PBEsol predicts that orthorhombic ordered In0.5Ga0.5As0.25P0.75 [Fmm2] has a V/N of 23.3 Å3/atom. PBEsol gives gadolinium-site yttrium (Y_Gd) in hexagonal Gd2O3 [P-3m1] (1/12 substitution) a calculated maximum gap around the Fermi energy of 3.021 eV and a calculated HOMO-LUMO energy gap ΔEHL of 3.021 eV. Experiment gives undoped Gd2O3 (Ia-3) a band gap of 5.4 eV (at an unstated temperature). r²SCAN gives a (100)-oriented orthorhombic tungsten ruthenium oxide WRuO4 surface [Cmmm] (10.1 Å thick film) a work function φ of 5.75 eV. PBE predicts that monoclinic NbMo5 intermetallic [P2/m] has an a-axis lattice constant of 2.754 angstrom, a unit cell dimension b of 4.495 angstrom, a c-axis length of 7.814 angstrom, a ρ of 9.829 g/cm3, a mean NN distance of 2.725 angstrom and a conventional-cell β of 90.01 degrees.